[SevenNet-0 (machine-learned potential)] W3Ta2C5 in P-6m2: volume = 11.1 Å³/atom
[DFT (PBEsol)] Ba2LaTaO6 in C2/m, No. 12, -3% biaxial strain in the (001) plane (remark: without LO-TO splitting): top optical phonon = 787 cm-1
[PBEsol+D3] Ba2AlInO5 in Fmm2, No. 42: mean electron mass = 0.42 m_e
[DFT (PBEsol)] Hf4RuCo in I422, No. 97: energy of formation = -0.34 eV/atom
[DFT (r2SCAN)] MgBi2O6 in P-31m, No. 162: mean electron mass = 0.22 m_e
[DFT (r2SCAN)] TaNb2MoCo2 in Fmm2, No. 42: electron-phonon coupling constant λ = 0.513, electrons' mean free path at 300 K = 2.509 nm
[mBEEF] GaS in R-3m: calculated band gap = 2.23 eV; vs measured: GaS (3-layer polytype, R-3m): band gap 2.55 eV (film, room-temperature photoluminescence)
[GFN1-xTB (tight binding)] SiSn in P-6m2, No. 187: volume = 27.2 Å³/atom